First-principles data

PdNiGe (No. 129) by HSE → density of electronic states g(E) within roughly 0.2 eV on either side of the Fermi level 0.133 states/eV per atom
MoCu2 (No. 227), using the MoNi2 cell parameters by WC → density of electronic states g(E) within roughly 0.2 eV on either side of the Fermi level 0.794 states/eV per atom
Ni2AuGa (No. 123), biaxially strained by +1.2% in the (001) plane by HSE → density of electronic states g(E) within roughly 0.2 eV on either side of the Fermi level 0.176 states/eV per atom, average vF 4.904 10⁵ m/s, ΔE vs. the undeformed cell 2.241 meV/atom, average in-plane stress (σxx + σyy)/2 (tensile > 0) 2.073 GPa
fcc iridium, uniaxial [110] strain of +1.6%, laterally clamped by rMS-RPBEl → density of electronic states g(E) within roughly 0.2 eV on either side of the Fermi level 0.894 states/eV per atom, average vF 7.950 10⁵ m/s, direction-averaged Drude plasma frequency 10.60 eV, orientation-averaged ρλ product 3.748 10⁻¹⁶ Ω m², ΔE vs. the undeformed cell 8.027 meV/atom, σ (uniaxial, tension positive) 11.24 GPa; vs measured: Ir (Fm-3m): product of resistivity and mean free path = 3.8 10⁻¹⁶ Ω m² (film, 295 K, by Fuchs' model, Fuchs-Sondheimer fit of resistivity against thickness)
Y2ScAg (No. 99) by OFR2 → density of electronic states g(E) within roughly 0.2 eV on either side of the Fermi level 1.518 states/eV per atom, average vF 2.235 10⁵ m/s
Mo3Rh5 (Amm2) by rVV10 (remark: doubtful: the average over energy may be far from the value at the Fermi level itself, and can even change the other way) → density of electronic states g(E) within roughly 0.2 eV on either side of the Fermi level 0.909 states/eV per atom
B1 vanadium carbide, +3.38% shear deformation between [110] and [001] by r²SCAN → density of electronic states g(E) within roughly 0.2 eV on either side of the Fermi level 0.543 states/eV per atom, average vF 4.841 10⁵ m/s, ΔE vs. the undeformed cell 6.655 meV/atom, shear stress τ 7.110 GPa
HfW2S6 (No. 162) by HSE06+D3(BJ) → density of electronic states g(E) within roughly 0.2 eV on either side of the Fermi level 0.348 states/eV per atom
AlAgZn (P-6m2) by GGA-PBEsol → density of electronic states g(E) within roughly 0.2 eV on either side of the Fermi level 0.405 states/eV per atom
ZnHfBi (No. 129) by HISS → density of electronic states g(E) within roughly 0.2 eV on either side of the Fermi level 0.369 states/eV per atom
B19 TiPt (No. 51), biaxially strained by +2% in the (001) plane by r2SCAN+SOC → density of electronic states g(E) within roughly 0.2 eV on either side of the Fermi level 0.899 states/eV per atom, average vF 3.323 10⁵ m/s, ΔE vs. the undeformed cell 14.84 meV/atom, average in-plane stress (σxx + σyy)/2 (tensile > 0) 7.197 GPa
ScZrTi2P2 (No. 107) by GGA-PBEsol → density of electronic states g(E) within roughly 0.2 eV on either side of the Fermi level 0.721 states/eV per atom, polycrystalline shear modulus in the Voigt-Reuss-Hill approximation 86.91 GPa, Hill Young's modulus EH 216.7 GPa, stiffness matrix element C11 216.9 GPa, stiffness matrix element C12 124.3 GPa, stiffness matrix element C13 76.11 GPa
RbMoSeO6 (No. 149), uniaxial strain ε = +2% along [11-20] by HSE (remark: doubtful: the k-mesh, or the interpolation on it, may be too coarse) → density of electronic states g(E) within roughly 0.2 eV on either side of the Fermi level 0.153 states/eV per atom
Ag2CuSbSe4 (No. 121) by r²SCAN → density of electronic states g(E) within roughly 0.2 eV on either side of the Fermi level 0.172 states/eV per atom
Mo2Al (No. 164) by MS2 → density of electronic states g(E) within roughly 0.2 eV on either side of the Fermi level 0.482 states/eV per atom, average vF 5.994 10⁵ m/s
MoAlB4 (No. 191), uniaxial strain ε = -2.4% along [1-100] by HSE → density of electronic states g(E) within roughly 0.2 eV on either side of the Fermi level 0.247 states/eV per atom, ΔE vs. the undeformed cell 8.180 meV/atom, σ (uniaxial, tension positive) -13.45 GPa